crystal  space group  system  experiment  method  remark  result
Ba-Sr-Ca compound Ba$_7$Sr$_4$Ca  P$\bar{3}$m1  (10$\bar{1}$0) face, 11.7 Å film  -  BEEF-vdW  -  work function 2.59 eV
tin telluride (SnTe$_3$)  P4/nmm  (100) face, 11.0 Å film  -  r2SCAN  -  surface energy 0.26 J/m2
HgMg$_2$S$_2$Te  P3m1  -  -  WC  -  calculated band gap 0.28 eV
Pt-Cu-Al compound Pt$_4$Cu$_2$Al$_9$  P3m1  -  -  r2SCAN  -  lattice constant a 4.206 Å; lattice constant c 15.27 Å
Ti-Nb-Mo compound TiNb$_2$Mo$_3$  P4/mmm  -  -  MS-B86bl  doubtful: it includes the strain energy of another functional's geometry  formation energy -0.09 eV/atom
TlTe  C2/c  Bi substituting for Tl, 1 in 16  -  PET-OMAD-S (machine-learned potential)  -  substitution energy 0.23 eV
zirconium tantalum niobium nitride (ZrTa$_2$NbN$_4$)  P4mm  -  -  rev-vdW-DF2  -  density of states within about 0.4 eV of the Fermi level 0.393 states/eV per atom
Pt-Ni-Cu compound PtNi$_2$Cu$_3$  P3m1  -  -  r2SCAN  doubtful  formation energy 0.03 eV/atom
Al5As2Sb3  R3m  neutral Al vacancy (site 1 of 5), 40-atom cell  -  HSE06  doubtful: the moment doesn't fit the electron count, so bands are partly filled on this k-mesh  calculated widest gap near the Fermi level 0.547 eV; calculated gap between filled and empty levels 0.000 eV; net spin moment of the cell 1.252 μB; largest spin moment on one atom 0.260 μB
Te$_2$O$_3$F$_2$  P$\bar{1}$  atomically thin sheet, 2 layers  -  optB88-vdW  -  electron affinity 3.80 eV
GeSi$_8$C$_3$  Pmm2  Vac$_{Si}^{0}$ defect (site 2 of 5), 48-atom cell, from the pure elements  -  PBEsol  -  formation energy 0.68 eV
PtTa$_2$Te$_5$Se  Cm  -  -  HSE06  -  density of states within about 0.4 eV of the Fermi level 0.157 states/eV per atom
Rb2CdPb  Cmcm  neutral Rb interstitial, 32-atom cell  -  r2SCAN  -  largest shift of a host atom 3.451 Å
lanthanum yttrium oxide (La$_2$YO$_3$)  P$\bar{3}$m1  -  -  vdW-DF-cx  -  density of states within about 0.4 eV of the Fermi level 0.418 states/eV per atom
antiperovskite Co$_3$PdN  -  -  Co3PdN (Pm-3m): ordered moment 1.2 μB (film, for Co, magnetometry)  PBEsol  -  density of states within about 0.4 eV of the Fermi level 1.096 states/eV per atom; spin polarisation near the Fermi level -57.08 %; largest spin moment on one atom 1.486 μB
Co-Ni-Cu compound CoNi$_3$Cu$_2$  Pmn2$_1$  (100) face, 3.7 Å film  -  HSE03  -  net magnetic moment 0.79 μB/atom
Zr-W-Mo compound ZrW$_4$Mo$_5$  P4/mmm  -  -  PBEsol  -  volume 16.0 Å³/atom
Zr$_3$GeO$_8$  I$\bar{4}$2m  Pd$_{Ge}$ defect, 1 in 4  -  r2SCAN+rVV10  -  calculated widest gap near the Fermi level 1.649 eV; calculated gap between filled and empty levels 1.649 eV
graphite (C)  P63/mmc  Zn substituting for C (site 1 of 2), 1 in 48  -  rVV10  doubtful: the cell's symmetry or starting geometry may have kept it from a lower structure  substitution energy 9.58 eV
magnesium mercury zinc telluride (Mg$_3$Hg$_2$ZnTe$_6$)  P3m1  Zn$_{Mg}^{0}$ defect (site 1 of 3), 36-atom cell  -  r2SCAN50  -  calculated widest gap near the Fermi level 3.196 eV; calculated gap between filled and empty levels 3.196 eV
Pt-Cu-Al compound Pt$_2$CuAl  P4/mmm  Rh$_{Pt}$ defect, 1 in 16  -  SevenNet-0 (machine-learned potential)  -  substitution energy 0.22 eV
tin germanide (Sn$_3$Ge$_4$)  C2/m  (001) face, 12.8 Å film, hydrogen-capped  -  PBEsol  -  ionization energy 4.39 eV
ZrP$_2$O$_6$F$_2$  P$\bar{3}$m1  atomically thin sheet, 1 layer  -  SevenNet-0+D3(BJ) (machine-learned potential)  -  formation energy -2.70 eV/atom
Mg$_7$CoGe$_6$O$_{21}$  P1  far pair  -  HSE06  -  calculated gap between filled and empty levels 2.852 eV; net spin moment of the cell 2 μB; largest spin moment on one atom 1.219 μB